Simulation summary

Compound; Space group; Method; Cell volume per atom [Å^3/atom]; experiment
trigonal Ru9Hg3B2C; P-3m1; DFT (PBE); 14.1; -
orthorhombic auric oxide; Fdd2; r2SCAN meta-GGA; 13.3; volume 12.95 Å³/atom (diffraction)
spinel nickel germanate; -; MACE-MPA-0 (machine-learned potential); 10.4; -
monoclinic SnCN2H5I2Br; Pm; PBEsol+D3; 18.3; -